PBE predicts that hexagonal CoTiSi [P-62m] (-2.4% (11-20) biaxial strain) has a lattice constant a of 5.946 Å, a lattice constant c of 3.623 Å, a density of 5.927 g/cm³, a mean distance to the nearest neighbour of 2.381 Å, a shortest distance from Ti to its first shell of neighbours of 2.525 Å and a longest distance from Ti to its first shell of neighbours of 3.153 Å.

rSCAN gives Mg4SnGeSi2O12 [P1] a mean electron effective mass of 0.50 electron masses.

PBEsol gives monoclinic Ga<sub>5</sub>P<sub>2</sub>AsSb<sub>2</sub> [Cm] a calculated band gap of 0.33 eV.

PBE gives cubic IrSi [P2<sub>1</sub>3] a lowest optical phonon at the zone centre (negative if imaginary) of 114.9 cm⁻¹.

PET-OMat-S (machine-learned potential) gives hexagonal ordered Ta<sub>0.5</sub>Nb<sub>0.5</sub>N [P-6m2] (uniaxially strained by +4.5% along [11-20]) a volume of 11.3 Å³ per atom.

LDA predicts that trigonal Ge<sub>2</sub>SbGaTe<sub>5</sub> [P3m1] (pressure: 4 GPa) has a density of states within about 0.2 eV of the Fermi level of 0.288 states/eV per atom.

PBEsol gives kalsilite (KAlSiO4) [P63] (-2% biaxial strain in the (0001) plane) a lattice constant a of 5.055 Å, a lattice constant c of 8.866 Å, a density of 2.677 g/cm³, a mean distance to the nearest neighbour of 1.823 Å, a shortest distance from O to its first shell of neighbours of 1.629 Å and a longest distance from O to its first shell of neighbours of 1.746 Å. As measured, unstrained KAlSiO4 (kalsilite, P63) has a = 5.1, c = 8.7 Å and a density of 2.61 g/cm³.

HSE06@PBE predicts that ZrBr4 [P2/c] has a calculated smallest direct gap of 4.209 eV.

PBE predicts that tetragonal Sn<sub>2</sub>SrPbO<sub>6</sub> [I-42m] (remark: without LO-TO splitting) has a highest zone-center phonon frequency of 698 cm⁻¹.

GLLB-SC gives InGaPAs [R3m] (+2% biaxial strain in the (0001) plane, other dimensions held) a calculated band gap of 0.40 eV.

HSE06 gives stishovite (SiO<sub>2</sub>) a calculated band gap of 7.79 eV. Experimentally, it has an optical gap of 8.75 eV (single crystal, 290 K, optical absorption threshold).

PBEsol gives tetragonal Sn<sub>3</sub>HfS<sub>8</sub> [P-4m2] a formation energy of -0.52 eV per atom.